Experiment gives WS2 (P63/mmc) a band gap of 1.35 eV (2H, bulk). tungstenite (tungsten disulfide) (P6_3/mmc, hexagonal) was studied in DD-r2SCANH with spin-orbit coupling, where its theoretical Eg equals 1.52 eV.
HgSc16Ge7Se32 (P-43m, cubic) was studied in HSEsol, where its theoretical Eg equals 0.89 eV.
Measurements on YMn2O5 (Pbam) find an optical gap of 1.21 eV. mullite-type YMn2O5 was studied in HSE06, where its theoretical Eg equals 3.03 eV.
Within r2SCANh, Y7Cu16CoO32 (C2, monoclinic) is found to have a theoretical Eg of 1.09 eV.
Within r2SCAN+rVV10, Ga3Rh(NO2)4(NO3)16 (P1, triclinic) is found to have a theoretical Eg of 1.55 eV.
Y2CuS (Cmcm, orthorhombic) was studied in r2SCAN+rVV10, where its theoretical Eg equals 0.00 eV.
K3Sc(PO4)2 (P-3m1, trigonal) was studied in HSE06, where its theoretical Eg equals 6.12 eV.
Within HSE06, Li2BaTa2O7 (I4/mmm, tetragonal) is found to have a theoretical Eg of 3.70 eV.
rocksaline MgWN2 was studied in HSE06, where its theoretical Eg equals 1.59 eV.
Experiment gives Rb2LiVO4 (Cmc21) an optical gap of 3.8 eV (at an unstated temperature, by diffuse reflectance, on a polycrystalline sample). Within r2SCAN, Rb2LiVO4 (Cmc2_1, orthorhombic) is found to have a theoretical Eg of 4.38 eV.
CaAl4 (I4/mmm, tetragonal) was studied in r2SCAN+rVV10, where its theoretical Eg equals 0.00 eV.
LaScSe3 (Pnma, orthorhombic) was studied in HSE06+D3, where its theoretical Eg equals 0.55 eV.
ZrVW (Imma, orthorhombic) (without spin polarization) was studied in r2SCAN, where its theoretical Eg equals 0.00 eV.
Experimentally, Co2MnGa (Fm-3m) has a band gap of 0 eV (L2_1 full Heusler, metallic, no gap). full-Heusler Co2MnGa was studied in r2SCAN, where its theoretical Eg equals 0.00 eV.
Zr7Ta8VC16 (P-1, triclinic) (without spin polarization) was studied in r2SCAN, where its theoretical Eg equals 0.00 eV.
Experiment gives Bi12TiO20 (I23) a band gap of 3.1 eV (optical absorption edge). Bi12TiO20 (I23) was studied in G0W0 with spin-orbit coupling, where its theoretical Eg equals 3.42 eV.
Cs2SnTe4 (Pnma) was studied in r2SCAN+rVV10, where its theoretical Eg equals 0.86 eV.
Cu5Ge2S7 (C2, monoclinic) was studied in HSE06, where its theoretical Eg equals 0.00 eV.
Hg3Al2Se6 (R3) was studied in DD-r2SCANH with spin-orbit coupling, where its theoretical Eg equals 1.57 eV.
Within HSE06, Ca3Ga2Si3O12 (Ia-3d, cubic) is found to have a theoretical Eg of 6.44 eV.
Within r2SCAN+rVV10, spinel cadmium indate is found to have a theoretical Eg of 1.56 eV.
As measured, BeTe (F-43m) has a band gap of 2.8 eV. BeTe (F-43m) was studied in an optimally tuned hybrid with spin-orbit coupling, where its theoretical Eg equals 2.78 eV.
MgZrO3 (magnesium zirconate) (R-3, rhombohedral) was studied in HSE06, where its theoretical Eg equals 6.22 eV.
Within HSE06, NaGe2N3 (Cmc2_1, orthorhombic) is found to have a theoretical Eg of 4.07 eV.
Within HSE06, Sr6Pb2O (P2_1/c, monoclinic) is found to have a theoretical Eg of 0.54 eV.
Sr2MgH6 (P-3m1, trigonal) was studied in HSE06, where its theoretical Eg equals 3.72 eV.
CuGeAsTe (Pca2_1, orthorhombic) was studied in HSE06, where its theoretical Eg equals 0.32 eV.
Ba2ThO4 (Pbca, orthorhombic) was studied in HSE06, where its theoretical Eg equals 4.78 eV.
ZrWMoO8 (zirconium tungsten molybdate) (P3m1, trigonal) was studied in HSE06, where its theoretical Eg equals 4.77 eV.
Within GW (G0W0@r2SCAN), Na2GeO3 (sodium germanate) (Cmc2_1, orthorhombic) (start: r²SCAN) is found to have a theoretical Eg of 6.33 eV.
Within HSE06, SrZn4O5 (P3m1, trigonal) is found to have a theoretical Eg of 1.58 eV.
Within HSE06, BiGeTe3 (R-3, rhombohedral) is found to have a theoretical Eg of 0.57 eV.